Calculated properties

HISS run on TiSe2 [P2_1/m] (remark: doubtful) finished: calculated band gap = 0.8 eV [experiment: TiSe2 (1T, normal state (1x1x1), P-3m1): band gap 0.07 eV (300 K, earlier equilibrium experiments)]
HSEsol run on NiPt2 [I4/mmm] finished: calculated band gap = 0.0 eV
mBEEF run on TaRuO4 [Cmmm] finished: calculated band gap = 0.0 eV
r2SCAN+rVV10 run on Cd4SnTe5 [R-3m] finished: calculated band gap = 0.0 eV
DFT-PBEsol run on K2BeGeTe4 [I-4], +3% biaxial strain in the (001) plane finished: calculated band gap = 0.8 eV
HSE06+D3(BJ) run on MgZnI3Br [P1] finished: calculated band gap = 4.4 eV
r2SCAN+rVV10 run on NbRuCo2 [P4/mmm], +3% shear strain between [001] and [110] finished: calculated band gap = 0.0 eV
DFT-r2SCAN run on In4Al3GaO12 [P-1] finished: calculated band gap = 3.1 eV
DFT-HSE06 run on tetragonal BaWO4, at 3 GPa finished: calculated band gap = 6.3 eV
DFT-HSE06 run on RhCo5 [P4/mmm], on the lattice of RhCu5 finished: calculated band gap = 0.0 eV
MS-PBEl run on Ag2NiSi [P6_3/mmc] finished: calculated band gap = 0.0 eV
DFT-HSE06 run on PNO [Cc] finished: calculated band gap = 6.7 eV
MN15-L run on VW [Fd-3m], 2 + 2 superlattice finished: calculated band gap = 0.0 eV
DFT-HSE06 run on AgHg2InTeSe3 [Cm] finished: calculated band gap = 0.4 eV
DFT-PBEsol run on In3Ga2AsSb4 [R3m], -1.5% uniaxial strain along [0001] finished: calculated band gap = 0.0 eV
vdW-DF-cx run on TiMoS2Te2 [P3m1], +4.5% shear strain between [11-20] and [0001] finished: calculated band gap = 0.0 eV
vdW-DF-C09 run on In [Cmcm] finished: calculated band gap = 0.0 eV [experiment: In (I4/mmm): band gap 0 eV (a metal, no gap)]
DFT (LDA) run on TiZr [P2_1/m], on the lattice of TiTa finished: calculated band gap = 0.0 eV
TM run on ReTe2 [P6_3/mmc] finished: calculated band gap = 0.0 eV
DFT-PBEsol run on LaBiFe2O6 [R32] finished: calculated band gap = 0.0 eV [experiment: LaBiFe2O6 (orthorhombic perovskite, Pnma): band gap 2.17 eV (ceramic, UV-Vis-NIR diffuse reflectance)]
vdW-DF-cx run on Pb4SSe2Te [P2/m], +1.6% biaxial strain in the (001) plane (remark: doubtful: the gap is so narrow that the bands may be crossed or inverted) finished: calculated band gap = 0.1 eV
sX-LDA run on stannite Cu2CdSiTe4 [I-42m] finished: calculated band gap = 1.3 eV
DFT-PBEsol run on NaAg2GaCl6 [R3] finished: calculated band gap = 1.8 eV
DFT (LDA) run on B8 AlAs, -2.4% biaxial strain in the (0001) plane finished: calculated band gap = 0.0 eV [experiment: unstrained AlAs (F-43m): band gap 2.17 eV (298 K)]
DFT-r2SCAN run on TaNb5C3 [Cm] finished: calculated band gap = 0.0 eV
r2SCAN+SOC run on TiMoSb [I4mm] finished: calculated band gap = 0.0 eV
B1WC run on BeZnSe2 [P-4m2], -2% uniaxial strain along [001] finished: calculated band gap = 3.4 eV
N12-SX run on BeCdO2 [I-42d], at 3 GPa finished: calculated band gap = 3.0 eV
HISS run on Ca6ZrSe8 [Fm-3m], -2.4% biaxial strain in the (111) plane finished: calculated band gap = 2.8 eV
vdW-DF-cx run on NiSi2 [Fm-3m] finished: calculated band gap = 0.0 eV
r2SCAN+D4 run on SrCaS2O8 [R-3] finished: calculated band gap = 7.1 eV
HISS run on TaW3 [Cmcm] finished: calculated band gap = 0.0 eV